rhombohedral Sr6MgCdIr2O12 (R32); r2SCAN meta-GGA; magnetization M: 0.09 Bohr magnetons per atom
dhcp Co (P63/mmc); DFT-LDA; magnetization M: 1.58 Bohr magnetons per atom; vs measured: Co (phase not stated): saturation moment per atom 1.72 μB (at absolute zero)
MnP (manganese phosphide), (100) film, about 10 Å thick, with boron in place of the outermost phosphorus; GGA-PBEsol; magnetization M: 0.75 Bohr magnetons per atom
FeCoNi (P3m1), (11-20) surface, 6.0 Å film; GGA-PBE; magnetization M: 1.72 Bohr magnetons per atom
MnCoSeTe (P3m1); DFT-LDA; magnetization M: 1.01 Bohr magnetons per atom
Cd2AlCr3S8 (R-3m); GGA-PBE; magnetization M: 0.64 Bohr magnetons per atom
NiIBr, sheet; GGA-PBE; magnetization M: 0.67 Bohr magnetons per atom
FeCo (Cmmm); GGA-PBE; magnetization M: 2.19 Bohr magnetons per atom; vs measured: FeCo (ordered CsCl type, Pm-3m): saturation moment per atom 2.5 μB (298 K, atomically ordered, approximate value)
D019 MoCo3; GGA-PBEsol; magnetization M: 0.22 Bohr magnetons per atom
CrNiTe2, (11-20) film, roughly 8 angstroms thick; GGA-PBE; magnetization M: 0.68 Bohr magnetons per atom
cubic NbMoCo4 (F-43m); r2SCAN meta-GGA; magnetization M: 1.27 Bohr magnetons per atom
rutile MoO2 (P42/mnm); GGA-PBE; magnetization M: 0.64 Bohr magnetons per atom
orthorhombic Fe5Ni (Cmmm), (010) facet, thickness t = 7.8 Å; GGA-PBEsol; magnetization M: 2.17 Bohr magnetons per atom
cubic Ni (nickel) (Fm-3m); SCAN; magnetization M: 0.78 Bohr magnetons per atom; vs measured: saturation moment per atom 0.6 μB (fcc)
tetragonal CeRuPO (P4/nmm); GGA-PBE; magnetization M: 0.25 Bohr magnetons per atom; vs measured: saturation moment per atom 0.1075 μB (tetragonal ZrCuSiAs type, single crystal, along c, 2 K, SQUID magnetization)
ilmenite nickel titanate; mBJ; magnetization M: 0.40 Bohr magnetons per atom; vs measured: saturation moment per atom 0.446 μB (in a saturating field, 1.5 K, pulsed-field magnetisation)
VO2 (vanadium dioxide), (100) film, about 9 Å thick, with selenium in place of the outermost oxygen; GGA-PBEsol; magnetization M: 0.33 Bohr magnetons per atom
beta-manganese pyrovanadate (C2/m), (110) facet, thickness t = 10.2 Å; GGA-PBE; magnetization M: 0.91 Bohr magnetons per atom
Fe2PdPt5 (Fmmm); GGA-PBE; magnetization M: 0.96 Bohr magnetons per atom
orthorhombic PtFeCo5Ni (Immm); revPBE; magnetization M: 1.49 Bohr magnetons per atom
orthorhombic WNbVMoO10 (Pmm2); HSE06 hybrid DFT; magnetization M: 0.00 Bohr magnetons per atom
FePt2Ni2 (R-3m), (10-11) surface, 4.6 Å film; GGA-PBEsol; magnetization M: 0.89 Bohr magnetons per atom
VSnS4 (P2/m); r2SCAN meta-GGA; magnetization M: 0.17 Bohr magnetons per atom
trigonal RuCo2 (P-3m1); WC (remark: not the ground state); magnetization M: 0.86 Bohr magnetons per atom
orthorhombic FeNiB (Ima2), (010) facet, thickness t = 7.5 Å; GGA-PBEsol; magnetization M: 0.83 Bohr magnetons per atom
TiCo (Pm-3m); GGA-PBEsol (remark: not the ground state); magnetization M: 0.34 Bohr magnetons per atom
NaCrSe2, (11-20) film, about 8 Å thick (on the ordered crystal's own axes), with Hg for the outermost Na; GGA-PBE; magnetization M: 0.62 Bohr magnetons per atom
orthorhombic MnFeSeTe (Pmm2), sheet, thickness 1 layer; DFT-LDA; magnetization M: 0.92 Bohr magnetons per atom
C1b NiMnSb, (110) facet, thickness t = 10.4 Å; GGA-PBE; magnetization M: 1.33 Bohr magnetons per atom
monoclinic Fe2Ni (C2/m), (100) facet, thickness t = 18.4 Å; r2SCAN meta-GGA; magnetization M: 2.06 Bohr magnetons per atom
Fe, (110) film, about 8 Å thick, with Co for the outermost Fe; WC; magnetization M: 2.17 Bohr magnetons per atom
L12 CuNi3; GGA-PBE (remark: doubtful); magnetization M: 0.33 Bohr magnetons per atom